Simulation summary

Calculations on K2Cd(CN)4 (space group Fd-3m) with vdW-DF3-opt2 yield an isotropic shear modulus of 2.36 GPa, a Young's modulus (isotropic average) of 6.78 GPa, an isotropic Poisson's ratio of 0.437, a stiffness matrix element C11 of 22.3 GPa, a stiffness matrix element C12 of 15.5 GPa and a stiffness matrix element C13 of 15.5 GPa.
Calculations on CaTaO2N (space group Pmc2_1) (structure from r2SCAN relaxation) with G₀W₀@HSE06 yield a calculated minimum direct energy gap of 3.22 eV. Experiment gives CaTaO2N (orthorhombic perovskite, Pnma) a band gap of 2.4 eV (powder, diffuse reflectance).
Calculations on LaSbS2Br2 (space group P2_1/c) with HSE06+D3 yield an average volume per atom of 27 Å³ per atom. In experiments on it, the volume is 28.48 Å³/atom (diffraction).
With BEEF-vdW, we obtain for triclinic CuWO4 an average volume per atom of 12 Å³ per atom. Experiment gives it a volume of 11.10 Å³/atom (diffraction).
Calculations on D022 VAl3 with DFT-HSE06 yield a lattice parameter a of 3.734 angstrom and a lattice parameter c of 8.246 angstrom. As measured, VAl3 (I4/mmm) has a = 3.78, c = 8.322 Å (tetragonal).
With RPBE, we obtain for langbeinite-type Tl2Cd2(SO4)3 an average volume per atom of 17 Å³ per atom. In experiments on it, the volume is 14.89 Å³/atom (295 K, diffraction).
With r2SCANh, we obtain for Cu2O(SO4) (space group C2/m) a Cu spin moment of 0.72 μB. As measured, it has an ordered moment of 0.86 μB (monoclinic dolerophanite, for Cu, 1.5 K, neutron powder diffraction).
Calculations on chalcopyrite CuInSe2 (space group I-42d) with MS2 yield a bulk modulus of 60 GPa. As measured, it has a bulk modulus of 53.6 GPa (chalcopyrite).
With DFT-PBE, we obtain for Os2Si3 (space group Pbcn) a lattice parameter a of 11.234 angstrom, a b-axis lattice constant of 9.024 angstrom and a lattice parameter c of 5.622 angstrom. Experimentally, it has a = 11.094, b = 8.927, c = 5.551 Å (diffraction, on the paper's own axes).
With optB88-vdW, we obtain for Ba2InSbSe5 (space group Cmc21) a lattice parameter a of 4.339 angstrom, a b-axis lattice constant of 19.154 angstrom and a lattice parameter c of 13.204 angstrom. Experiment gives it a = 4.305, b = 18.968, c = 13.034 Å (153 K, X-ray diffraction, on the paper's own axes).
With BEEF-vdW, we obtain for PbFeO(BO3) (space group Pnma) (remark: in its own antiferromagnetic order) a net magnetic moment μ of 0.0 μB per atom.
With r2SCAN+D4, we obtain for GdFeO3 (space group Pnma) an average volume per atom of 11 Å³ per atom. When it is measured, the volume is 11.50 Å³/atom (diffraction).
With revTPSS, we obtain for CdI2-type VCl2 (remark: it relaxed far from the starting structure) a formation energy from the elements of -1.3 eV per atom. Experiment gives it a formation enthalpy of -110 kcal/mol (CdI2 type, 298 K).
With r2SCAN+U, we obtain for monoclinic Bi3FeMo2O12 (remark: in its own antiferromagnetic order) a net magnetic moment μ of 0.0 μB per atom.
Calculations on chalcopyrite CuInS2 (space group I-42d) (on the r2SCAN structure) with DFT-HSE06 yield a calculated minimum direct energy gap of 1.20 eV. Experimentally, CuInS2 (I-42d) has a band gap of 1.5 eV (tetragonal, direct).
Calculations on EuCd2P2 (space group P-3m1) with optB86b-vdW yield a net magnetic moment μ of 1.4 μB per atom. Experiment gives it a saturation moment per atom of 1.38 μB (trigonal CaAl2Si2-type, 1.8 K, magnetometry).
With vdW-DF3-opt2, we obtain for α-FeP4 (space group P2_1/c) a formation energy from the elements of -0.4 eV per atom.
With rev-vdW-DF2, we obtain for TbN (space group Fm-3m) (remark: 4f levels left out) a calculated bandgap energy of 0.0 eV.
With HSE06+D3, we obtain for Cr2(SO4)3 (space group R-3) (remark: D3 may have made this false; in its own antiferromagnetic order) a net magnetic moment μ of 0.0 μB per atom.
With r2SCAN+rVV10, we obtain for Cu2MnIn (space group Fm-3m) a formation energy from the elements of -0.1 eV per atom.
With r2SCAN+rVV10 with independent particles and r2SCAN+rVV10's gap, we obtain for Sr2CuO2Br2 (space group I4/mmm) (using the r2SCAN-rVV10 relaxed structure) a high-frequency dielectric constant of 5.55.
With r2SCANh, we obtain for Mo2N (space group I41/amd) a bulk modulus of 333 GPa. Measurements on Mo2N (phase not stated) find a bulk modulus of 301 GPa.
With PBE0, we obtain for Ba5Nb4O15 (space group P-3m1) (on the r2SCAN structure) a calculated minimum direct energy gap of 4.93 eV. As measured, it has a smallest direct gap of 3.9 eV (powder, diffuse reflectance).
Calculations on Sn2P2Se6 (space group P2_1/c) with rVV10 yield a calculated bandgap energy of 1.1 eV. Experiment gives it a band gap of 1.73 eV (single crystal).
With r2SCAN+rVV10, we obtain for Cs2CdGe3S8 (space group P2_12_12_1) an average volume per atom of 28 Å³ per atom. When Cs2CdGe3S8 (P212121) is measured, the volume is 28.32 Å³/atom (293 K, diffraction).
With PET-OMATPES (a learned potential that was trained on r2SCAN), at its own relaxed structure and not DFT's, we obtain for NaBO2 (space group R-3c) a formation energy from the elements of -2.4 eV per atom. When it is measured, the formation enthalpy is -977 kJ/mol, or -2.531 eV/atom (298 K).
Calculations on pyrochlore La2Hf2O7 with PBEsol, harmonic, on the crystal relaxed again in that yield a NAC-corrected ω_max at Γ of 747 cm^-1.
Calculations on cubic spinel CdIn2O4 with vdW-DF-cx yield a lattice parameter a of 9.208 angstrom. As measured, CdIn2O4 (Fd-3m) has a = 9.165 Å (spinel).
With revPBE, we obtain for C15 LaRh2 (space group Fd-3m) an average volume per atom of 19 Å³ per atom. Experiment gives LaRh2 (Fd-3m) a volume of 18.49 Å³/atom (diffraction).
With LAK, we obtain for CdI2-type GeI2 (space group P-3m1) (on the r2SCAN+rVV10 structure) a calculated minimum direct energy gap of 2.31 eV. Measurements on GeI2 (P-3m1) find a band gap of 2.59 eV (optical measurement).
With LAK, we obtain for zinc blende GaP (structure from r2SCAN relaxation) a calculated bandgap energy of 2.2 eV. In the lab, it shows a band gap of 2.27 eV (zincblende, 300 K).
Calculations on NaCrSi2O6 (space group C2/c) with HSE06+D3 yield a calculated minimum direct energy gap of 5.09 eV.